DFT results

crystal & symmetry & case & functional & average volume per atom [Å^3/atom] & measured \\
\hline
rock-salt MgSe & Fm-3m & +1.5% uniaxial strain along [110] & DFT-PBE & 22 & - \\
anti-rutile dititanium nitride & - & +2.4% isotropic strain within the (001) plane & MACE-MPA-0 (machine-learned potential) & 13 & unstrained Ti2N (P42/mnm): volume = 12.37 Å³/atom (diffraction) \\
B1 scandium mononitride & - & -1.2% isotropic strain within the (001) plane & DFT-PBEsol & 11 & unstrained ScN (Fm-3m): volume = 10.94 Å³/atom (diffraction) \\
NbCo$_{2}$Ga intermetallic & P4/mmm, #123 & - & MACE-MPA-0 (machine-learned potential) & 13 & NbCo2Ga (Fm-3m): volume = 13.17 Å³/atom (diffraction) \\
fluorite cadmium(II) fluoride & Fm$\bar{3}$m, #225 & - & DFT-PBEsol & 13 & volume = 13.03 Å³/atom (diffraction) \\
Na4Cl3F & Pm-3m & - & PET-OMat-S (machine-learned potential) & 21 & - \\
rock-salt cesium bromide & - & - & DFT-r2SCAN & 49 & - \\
CoAl$_{4}$ intermetallic & I4/m, #87 & - & DFT-r2SCAN & 14 & - \\